Task: estimate the r²SCAN result for Ta2RuPt (space group I4/mmm).
Answer: lowest zone-center optical phonon frequency (negative if imaginary) 111.1 cm-1

Q: What does PET-OMAD-S+D3(BJ) (machine-learned potential) give for beta-cristobalite O2Si (space group I-42d) (-1% biaxial strain in the (001) plane)?
A: The average lattice thermal conductivity at 300 K is 17.18 W/m·K, the in-plane (⊥ c) lattice thermal conductivity at 300 K is 17.97 W/m·K, the phonon thermal conductivity along the c-axis at 300 K is 15.62 W/m·K and the lattice thermal conductivity (κxx + κyy + κzz)/3 at 300 K with one isotope per element is 17.22 W/m·K.
When unstrained O2Si (amorphous, vitreous silica) is measured, the thermal conductivity is 1.4 W/(m K) (298 K). When unstrained O2Si (low quartz, P3121) is measured, the thermal conductivity is 6.2 W/(m K) (single crystal, in the basal plane, 298 K). When unstrained O2Si (α-quartz, P3121) is measured, the thermal conductivity is 8.8 W/(m K) (single crystal, along c, 350 K).

Task: estimate the r²SCAN result for Al2CuNi (space group P4/mmm).
Answer: cell volume per atom 12.3 Å³ per atom

Q: What does PET-OMAD-S (machine-learned potential) give for Ti2CN (space group P4/mmm)?
A: The cell volume per atom is 9.5 Å³ per atom.

Task: estimate the LDA result for Li4SO (space group P4/mmm) (remark: doubtful: it includes the strain energy of another functional's geometry).
Answer: mixing enthalpy with respect to Fm-3m Li2O and Fm-3m Li2S 124.5 meV/atom

Task: estimate the PBEsol result for AlN (+2% uniaxial strain along [11-20]).
Answer: cell volume per atom 10.6 Å³ per atom
Experimentally, unstrained AlN (P63mc) has a volume of 10.43 Å³/atom (diffraction).

Task: estimate the PBEsol result for Cu3Au-type Cu3Pt (remark: doubtful).
Answer: electron-phonon interaction constant lambda 0.126 and electronic mean free path at T = 300 K 28.57 nm

Q: What does r²SCAN give for Ag (+1.5% biaxial strain in the (001) plane) (remark: doubtful: the k-mesh, or the interpolation on it, may be too coarse)?
A: The cell volume per atom is 17.4 Å³ per atom.
In the lab, unstrained Ag (Fm-3m) shows a volume of 17.06 Å³/atom (diffraction).

Task: estimate the PBEsol result for Al2NP (space group R3m).
Answer: Hill shear modulus 53.09 GPa, aggregate Young's modulus Y (VRH) 137.6 GPa, C11 178.2 GPa, C12 63.48 GPa, C13 69.40 GPa and C33 270.1 GPa

Q: What does PBE give for C15 LaRh2 (space group Fd-3m) (remark: doubtful)?
A: The electronic density of states near the Fermi level (within about 0.2 eV) is 0.533 states/eV per atom.

Task: estimate the PBEsol result for Hg2SeS (space group P-4m2).
Answer: polycrystalline transverse sound velocity 1.363 km/s and Debye temperature from elastic constants 152.2 K

Q: What does PBEsol give for IrPtW2 (space group Pmm2)?
A: The Poisson's ratio from the Hill-averaged bulk and shear moduli is 0.261, the longitudinal sound velocity vl (polycrystalline) is 5.374 km/s, the polycrystalline transverse sound velocity is 3.055 km/s and the Debye temperature from elastic constants is 411.4 K.